First-principles data

With AM05, we obtain for CaNiF5 in Immm a magnetic moment of 0.00 μ_B/atom.
Calculations on AgNiI4 in C2 (+4.5% shear strain between [010] and [100]) with GGA-PBEsol yield a maximum spin magnetic moment on a single atom of 1.110 μ_B, a strain energy of 1.416 meV atom⁻¹ and a σ_shear of 0.299 GPa.
With r²SCAN, we obtain for rhombohedral CaGe2P2 in No. 166 ((0001) biaxial strain, ε = -0.8%) a D(E) averaged from about 0.2 eV below to about 0.2 eV above EF of 0.073 states/eV per atom, a strain energy of 1.465 meV atom⁻¹ and an average in-plane stress (σxx + σyy)/2 (tensile > 0) of -1.300 GPa.
With GGA-PBEsol, we obtain for trigonal intermetallic La2Au6Al in No. 164 (remark: doubtful) a D(E) averaged from about 0.2 eV below to about 0.2 eV above EF of 0.424 states/eV per atom.
Calculations on tetragonal Fe5GaGe2 (iron gallium germanide) in No. 139 with DFT-LDA yield a lowest zone-center optical phonon frequency (negative if imaginary) of 133.2 cm⁻¹.
Calculations on tetragonal BaMoSe4 (barium molybdenum selenide) in No. 88 with DD-r2SCANH yield a theoretical band-gap energy of 1.40 eV.
Calculations on Y3Sc2Ga2N7 in I4/mmm with PET-OMat-S+D3(BJ) (machine-learned potential) yield a formation energy per atom of -1.36 eV atom⁻¹.
Calculations on trigonal Ca2Al2Se3Te2 in No. 164 with HSE06+D3 yield a volume per atom of 29.1 Å³/atom.
Calculations on monoclinic CsNa2TaSe3S in No. 8 with WC (remark: doubtful: it relaxed to a cell whose proportions differ from the given one's by over 8%) yield a formation energy per atom of -1.15 eV atom⁻¹.
Calculations on Rb3RhO4 in I4/mmm (-2% uniaxial strain along [100]) with PET-OMat-S (machine-learned potential) yield a volume per atom of 20.8 Å³/atom.
With GGA-PBEsol, we obtain for monoclinic intermetallic NiAg3Cu4 in No. 10 a formation energy per atom of 0.14 eV atom⁻¹.
With EAM (force field), we obtain for Ag7Cu3 in C2/m a volume per atom of 15.5 Å³/atom.
Calculations on PtNi in Pmmn with WC yield a D(E) averaged from about 0.2 eV below to about 0.2 eV above EF of 1.563 states/eV per atom, a Fermi-surface average of vF of 2.504 10⁵ m/s, a spin polarisation near the Fermi level of -51.39 % and a maximum spin magnetic moment on a single atom of 0.715 μ_B. In the lab, Ni0.5Pt0.5 (alloy, Fm-3m) shows an ordered moment of 0.28 μB (for Ni, magnetic diffuse neutron scattering).
With GGA-PBEsol, we obtain for Hg2SeTe in P3m1 a formation energy per atom of -0.13 eV atom⁻¹.
Calculations on BeCaO2 in I-42d (+1.5% biaxial strain in the (001) plane) with revTPSS yield a median optical transition energy of 9.179 eV, a strain energy of 3.606 meV atom⁻¹ and an average in-plane stress (σxx + σyy)/2 (tensile > 0) of 3.944 GPa.
With HSE06+D3, we obtain for C8H8N2Se2 in C2/c (at 3 GPa) a volume per atom of 9.9 Å³/atom.
With PET-OMat-S (machine-learned potential), we obtain for Mg4Be3S6Se in R3m (remark: without LO-TO splitting) a highest optical phonon frequency at Γ of 600 cm⁻¹.
Calculations on tetragonal ZnIn2CdF6 (zinc indium cadmium fluoride) in No. 123 (at 3 GPa) with r²SCAN yield a volume per atom of 15.1 Å³/atom.
Calculations on rhombohedral SnIn6Te10 (tin indium telluride) in No. 166 with r2SCAN+D3(BJ) yield a ρ of 6.513 g cm⁻³, a mean nearest-neighbour distance of 2.944 angstrom, an a of 4.275 angstrom, a unit cell dimension c of 100.7 angstrom and an In-site bond length averaged over the 6 nearest neighbours of 3.018 angstrom.
With RPA@r2SCAN, we obtain for hexagonal intermetallic ReNi7 in No. 187 a formation energy per atom of 0.08 eV atom⁻¹.
With rVV10, we obtain for tetragonal YFe2CoC (yttrium iron cobalt carbide) in No. 123 a D(E) averaged from about 0.2 eV below to about 0.2 eV above EF of 0.939 states/eV per atom and a spin polarisation near the Fermi level of -65.39 %.
Calculations on tetragonal intermetallic Ta2Pt in No. 140 with EAM (force field) yield a Voigt–Reuss–Hill shear modulus of 59.59 GPa, a modulus of elasticity (Hill average) of 162.2 GPa, an elastic stiffness coefficient c11 of 270.6 GPa, an elastic stiffness coefficient c12 of 195.5 GPa, an elastic stiffness coefficient c13 of 146.8 GPa and an elastic stiffness coefficient c33 of 248.5 GPa.
With rev-vdW-DF2, we obtain for rhombohedral Ag2RuBr6 (silver ruthenium bromide) in No. 148 a magnetic moment of 0.20 μ_B/atom.
With PBEsol+DMFT, we obtain for PdCo6 in C2/m a long-time d-shell moment in the paramagnet (maximum over sites) of 0.890 μ_B, a max. instantaneous d moment of 1.653 μ_B and a quasiparticle mass enhancement factor m*/mb of 2.380.